DFT results

Ni4Nb3B7 (Cmcm) was studied in DFT-PBE, where its largest spin moment on one atom equals 0.000 μB.
Within DFT (LDA), TiZrMn2O6 (R3) (-0.75% isotropic strain within the (0001) plane) is found to have a largest spin moment on one atom of 4.174 μB, an energy relative to the unstrained cell of 1.410 meV/atom and a mean in-plane stress, positive in tension of -2.534 GPa.
Within hybrid DFT (HSE06), MoWCo2O8 (P2) is found to have a largest spin moment on one atom of 2.716 μB.
ZrCrO3 (Pnma) was studied in r2SCAN+rVV10 (remark: not the ground state), where its largest spin moment on one atom equals 3.673 μB.
Within PBE+U, Rh2Bi2Mn2O9 (Pbam) is found to have a largest spin moment on one atom of 4.340 μB.
Mn5MgS3Se3 (P3m1) (in the MgCd5S3Se3 lattice) was studied in DFT-PBE, where its largest spin moment on one atom equals 4.343 μB.
As measured, CrLiS2 (P-3m1) has an ordered moment of 2.26 μB (for Cr, powder neutron diffraction). CrLiS2 (P-3m1) was studied in LDA+U (remark: not the ground state), where its largest spin moment on one atom equals 2.934 μB.
Within DFT-PBE, Zn2NiMnTe4 (Pmm2) (-1% isotropic strain within the (001) plane) (remark: doubtful) is found to have a largest spin moment on one atom of 4.013 μB, an energy relative to the unstrained cell of 0.586 meV/atom and a mean in-plane stress, positive in tension of -0.302 GPa.
Within PBE+U, Ti2GdNaO6 (Pmn2_1) is found to have a largest spin moment on one atom of 6.840 μB.
RuZrBa2O6 (C2/m) was studied in revTPSS, where its largest spin moment on one atom equals 1.444 μB.
Within PBE+U, NiMn2K3F9 (P6_3/mmc) is found to have a largest spin moment on one atom of 4.650 μB.
Within DFT-PBEsol, Cu5Pd5EuK (Cmm2) is found to have a largest spin moment on one atom of 6.444 μB.
ReWTe4 (P-6m2) (at 0.5 GPa) was studied in hybrid DFT (HSE06), where its largest spin moment on one atom equals 0.956 μB.
Within PBE0, spinel Cr2ZnS4 (Fd-3m) (uniaxial strain ∥ [001]: -1.5%) is found to have a largest spin moment on one atom of 2.828 μB.
As measured, unstrained MnBr2 (trigonal, P-3m1) has an ordered moment of 5 μB (for Mn, 1.35 K). Within DFT (LDA), MnBr2 (C2/m) (under +1.5% shear between [010] and [001]) is found to have a largest spin moment on one atom of 4.691 μB, an energy relative to the unstrained cell of 0.132 meV/atom and a shear stress of 0.116 GPa.
Within PBE+U, NiSrSe2O6 (C2/c) is found to have a largest spin moment on one atom of 1.770 μB.
Within DFT-PBEsol, CuVI2F (P2/m) is found to have a largest spin moment on one atom of 1.909 μB.
Within DFT-PBE, MgNi3CuP10 (R3m) is found to have a largest spin moment on one atom of 0.000 μB.
Within PBE+U, CoAgF4 (P2_13) is found to have a largest spin moment on one atom of 3.070 μB.
SrCu2B2O6 (I4/mcm) (+3% biaxial strain in the (100) plane, other dimensions held) was studied in DFT-PBE (remark: not the ground state; doubtful), where its largest spin moment on one atom equals 0.015 μB, its energy relative to the unstrained cell equals 7.462 meV/atom and its mean in-plane stress, positive in tension equals 4.506 GPa.
Within DFT-PBE, Co2In2Al (Cmce) is found to have a largest spin moment on one atom of 1.010 μB.
Within PBE+U, K4CuMnF8 (P4/mmm) is found to have a largest spin moment on one atom of 4.650 μB.
Experiment gives unstrained FeI3O9 (P63) an ordered moment of 4.08 μB (for Fe, 1.6 K, neutron powder diffraction). Within DFT-PBE, FeI3O9 (P6_3) (uniaxial [0001] strain of +2.4%, laterally clamped) (remark: not the ground state; doubtful) is found to have a largest spin moment on one atom of 3.974 μB and an energy relative to the unstrained cell of 0.361 meV/atom.
cubic MnRb2F6 was studied in LDA+U, where its largest spin moment on one atom equals 2.899 μB.